Simulation summary

r2SCANh run on spinel CoCr₂O₄ finished: calculated band gap = 3.15 eV; vs experimental value: band gap = 2.5 eV (single crystal, 10 K, optical conductivity onset from reflectivity)
hybrid DFT (HSE06) run on BiPS₄ (space group Ibca) finished: calculated band gap = 2.48 eV